Calculated properties

compound, symmetry, case, functional, result, experimental value
LiInSn, P63/mmc, -, DFT (PBEsol), ρ_calc 5.774 g/cm3; average nearest-neighbor distance ⟨dNN⟩ 2.987 angstrom; unit-cell edge length a 5.082 angstrom; lattice parameter c 6.185 angstrom; average distance from the In site to its 11 nearest neighbors 3.171 angstrom, -
Ag2ZnSiS4, P-3m1, -, PBE+D3(BJ), ρ_calc 4.825 g/cm3; average nearest-neighbor distance ⟨dNN⟩ 2.345 angstrom; unit-cell edge length a 3.443 angstrom; lattice parameter c 14.67 angstrom; S-site bond distance averaged over the first neighbor shell 2.378 angstrom, "Ag2ZnSiS4 (monoclinic, Pc): density 4.366 g/cm³ (calculated from X-ray cell)"
AsKZn, "P6₃/mmc, #194", -, DFT (PBEsol), ρ_calc 3.841 g/cm3; average nearest-neighbor distance ⟨dNN⟩ 2.786 angstrom; unit-cell edge length a 4.197 angstrom; lattice parameter c 10.17 angstrom; average distance from the Zn site to its 3 nearest neighbors 2.423 angstrom, "a = 4.23, c = 10.234 Å (diffraction)"
cesium hexaiodostannate(IV) double perovskite, -, -, DFT (PBE), ρ_calc 4.353 g/cm3; average nearest-neighbor distance ⟨dNN⟩ 3.211 angstrom; unit-cell edge length a 12.05 angstrom; I-site bond distance averaged over the first neighbor shell 2.911 angstrom, "a = 11.653 Å (powder, diffraction)"
Ba₃HfO₉Ti₂, "P4mm, #99", -, DFT (PBEsol), ρ_calc 6.922 g/cm3; average nearest-neighbor distance ⟨dNN⟩ 2.160 angstrom; unit-cell edge length a 4.062 angstrom; lattice parameter c 12.07 angstrom; average distance from the Hf site to its 6 nearest neighbors 2.061 angstrom, -
CsAgO, I4/mmm, -, DFT (r2SCAN), ρ_calc 5.220 g/cm3; average nearest-neighbor distance ⟨dNN⟩ 2.365 angstrom; unit-cell edge length a 10.26 angstrom; lattice parameter c 6.203 angstrom; average distance from the Cs site to its 4 nearest neighbors 3.050 angstrom, "a = 10.243, c = 6.168 Å; CsAgO (KAgO type, I-4): density 5.26 g/cm³ (X-ray density)"
gold dioxide (AuO₂), "Cmcm, #63", -1.5% equibiaxial strain in (001), PBE+D3(BJ), ρ_calc 9.474 g/cm3, -
chromium monoantimonide (CrSb), "P6₃/mmc, #194", from an initial WZ structure, DFT (PBE), ρ_calc 5.612 g/cm3; average nearest-neighbor distance ⟨dNN⟩ 2.689 angstrom; unit-cell edge length a 4.698 angstrom; lattice parameter c 5.379 angstrom; shortest distance between chromium and a neighbouring atom 2.689 angstrom, "CrSb (hexagonal, P63/mmc): density 7.11 g/cm³ (298 K)"
CuPt-ordered In₀.₅Ga₀.₅Sb, "R3m, #160", -, DFT (PBEsol), ρ_calc 5.660 g/cm3; average nearest-neighbor distance ⟨dNN⟩ 2.691 angstrom; unit-cell edge length a 4.459 angstrom; lattice parameter c 21.88 angstrom; shortest distance between gallium and a neighbouring atom 2.646 angstrom, -
HfO₆SiZn₂, "R3, #146", -, DFT (PBEsol), ρ_calc 7.122 g/cm3; average nearest-neighbor distance ⟨dNN⟩ 1.873 angstrom; unit-cell edge length a 5.084 angstrom; lattice parameter c 13.54 angstrom; average distance from the Hf site to its 6 nearest neighbors 2.074 angstrom, -
Au4AgPdSn2, R3m, -, DFT (PBEsol), ρ_calc 14.26 g/cm3; average nearest-neighbor distance ⟨dNN⟩ 2.814 angstrom; unit-cell edge length a 4.663 angstrom; lattice parameter c 23.00 angstrom; Au-site bond distance averaged over the first neighbor shell 2.969 angstrom, -
AlB₂In₃N₆, "Cm, #8", -, DFT (r2SCAN), ρ_calc 5.715 g/cm3; average nearest-neighbor distance ⟨dNN⟩ 1.797 angstrom; unit-cell edge length a 13.36 angstrom; unit-cell edge length b 2.898 angstrom; lattice parameter c 8.704 angstrom; lattice angle β of the conventional cell 124.6 degrees, -